First-principles data

Within HSE06, Sr2Sn (Pnma) is found to have a theoretical electronic band gap of 0.6 eV.

Within PBE, LuPbCsF6 (P21) is found to have a theoretical electronic band gap of 4.8 eV.

Within HSE06, LuS2 (P21/c) is found to have a theoretical electronic band gap of 1.2 eV.

Experiment gives SnCaO3 (Pnma) an optical gap of 4.44 eV (perovskite). perovskite SnCaO3 was studied in DD-RSH-CAM with spin-orbit coupling, where its theoretical electronic band gap equals 5.5 eV.

In experiments on CuBaSeF (P4/nmm), the optical gap is 3.0 eV (at about 300 K). Within HSE06, CuBaSeF (P4/nmm) is found to have a theoretical electronic band gap of 2.5 eV.

K2CrCl4 (Cmce) was studied in r2SCAN, where its theoretical electronic band gap equals 0.7 eV.

Within r2SCAN+D3, S2OF6Se (P1) is found to have a theoretical electronic band gap of 3.3 eV.

Within r2SCAN, AgRb2F6 (I4/mmm) is found to have a theoretical electronic band gap of 0.6 eV.

MoTi2Li2OF14 (I41/a) was studied in HSE06, where its theoretical electronic band gap equals 5.6 eV.

Experiment gives SnGeS3 (P21/c) a band gap of 2.23 eV. stangersite (SnGeS3) was studied in PBE, where its theoretical electronic band gap equals 1.6 eV.

AlGaN2 (P3m1) was studied in HSE06, where its theoretical electronic band gap equals 4.2 eV.

Within HSE06, BaCaS2O8 (P-3m1) is found to have a theoretical electronic band gap of 7.2 eV.

Within r2SCAN0, PbFCl-type SrClF is found to have a theoretical electronic band gap of 8.4 eV.

Within HSE06, Ni4Hf3Sb4 (P-43m) is found to have a theoretical electronic band gap of 0.8 eV.

Within GW (G0W0@r2SCAN), LiYSe2 (R-3m) (start: r²SCAN) is found to have a theoretical electronic band gap of 3.0 eV.

Within r2SCAN+U, TcTiMn2O6 (R-3) is found to have a theoretical electronic band gap of 1.6 eV.

Within r2SCAN, MnCo2Pt2 (C2/m) is found to have a theoretical electronic band gap of 0.0 eV.

Within PBEsol, M'-type TaLuO4 is found to have a theoretical electronic band gap of 4.0 eV.

Within HSE06, ScLuSrO4 (Cmc21) is found to have a theoretical electronic band gap of 4.6 eV.

Within HSEsol, NaCs2P7 (P1) is found to have a theoretical electronic band gap of 2.9 eV.

Within HSE06, Fr2AgTaS4 (C2) is found to have a theoretical electronic band gap of 3.4 eV.

Be5Cl4F6 (P-4) was studied in HSE06, where its theoretical electronic band gap equals 7.9 eV.

Ba2ZnN2 (I4/mmm) was studied in HSE06, where its theoretical electronic band gap equals 1.3 eV.

In the lab, CaZnOS (P63mc) shows an optical gap of 4.5 eV (the peak of the host exciton's band, not its onset, at 10 K, by luminescence excitation spectroscopy, on a powder). CaZnOS (P63mc) was studied in HSE06, where its theoretical electronic band gap equals 4.0 eV.